Calculated properties

C4H7I2NS2 in Cc, #9; PET-MAD-S 1.6 (machine-learned potential); mean atomic volume: 16 Å3/atom; vs expt.: volume = 15.58 Å³/atom (293 K, diffraction)
beta-indium(II) selenide; LDA (VWN); calculated band gap Eg: 0.3 eV; vs expt.: band gap = 1.28 eV
MoZn in I4/mmm, #139, +2% biaxial strain in the (100) plane, other dimensions held; PBEsol; average DOS within approximately ±0.2 eV of the Fermi level: 0.393 states/eV per atom; energy difference ΔE with respect to the unstrained lattice: 14.36 meV/atom; average in-plane normal stress (+ tensile, − compressive): 7.462 GPa
C9H9ClO3 in P2_1, #4; rVV10; wavenumber of the lowest-lying optical phonon at the Brillouin zone centre (negative if imaginary): 20.64 cm⁻¹
double perovskite Sr2YSbO6, at 8 GPa; r²SCAN; mean atomic volume: 13 Å3/atom
Ca3CoNb2O9 in P-3m1, #164; CHGNet 0.3.0 (machine-learned potential); mean atomic volume: 13 Å3/atom
RuGe4 in P3121; r²SCAN; formation enthalpy: 0.0 eV/atom
zinc dioxide in Pa-3, #205; PBEsol; mean atomic volume: 10 Å3/atom
MgHfBi in P4/nmm, #129; SG4; formation enthalpy: -0.3 eV/atom
Nb4MoGa in P4/mcc, #124, on the lattice of Hf4MoGa; vdW-DF-cx; average DOS within approximately ±0.4 eV of the Fermi level: 1.246 states/eV per atom
ordered Hf0.25Ti0.75Si in Pmmm, #47, -3% uniaxial strain along [100]; rSCAN; average DOS within approximately ±0.2 eV of the Fermi level: 0.556 states/eV per atom
Mg4Au3Sb in I4/mmm, #139; HSE12s; calculated band gap Eg: 0.0 eV
Hf2TiSe3Te3 in P3m1, #156; MS1 (remark: doubtful: it includes the strain energy of another functional's geometry); formation enthalpy: -1.1 eV/atom
SnSb2O6 in C2/c, -1.6% biaxial strain in the (001) plane; M06-SX; calculated direct gap Eg,dir: 0.754 eV
FeCo4Pt8 in C2/m, #12, at 8 GPa; HSE06; calculated band gap Eg: 0.0 eV
bismuthyl fluoride in R-3m, #166, at 3 GPa; PBEsol; mean atomic volume: 15 Å3/atom; vs expt.: BiOF (P4/nmm) at ambient pressure: volume = 14.66 Å³/atom (diffraction)
BeHg3S4 in P-43m, #215; PBEsol; mean atomic volume: 22 Å3/atom
C3H20N4O10 in Fmm2, #42, at 4 GPa; PBEsol+D3; calculated band gap Eg: 5.5 eV
Ba2CaSe2F2 in P-4m2; r²SCAN; calculated band gap Eg: 3.1 eV
YPtSn in F-43m, #216; MACE-MPA-0 (machine-learned potential); wavenumber of the lowest-lying optical phonon at the Brillouin zone centre (negative if imaginary): 87.94 cm⁻¹
Al3SbO7 in R3m, #160, on the lattice of Al3PO7; DD-r²SCANH; calculated direct gap Eg,dir: 4.907 eV
Ni2Pd4Cu3Sn3 in P3m1, #156; r²SCAN; mean atomic volume: 15 Å3/atom
C12H24MnN6O2S4 in P2_1/c, #14, at 2 GPa; optB88-vdW+U; net magnetic moment μ: 0.1 μB/atom
CaMnPH in P6_3mc, #186; HSE06 (remark: not the ground state); net magnetic moment μ: 1.2 μB/atom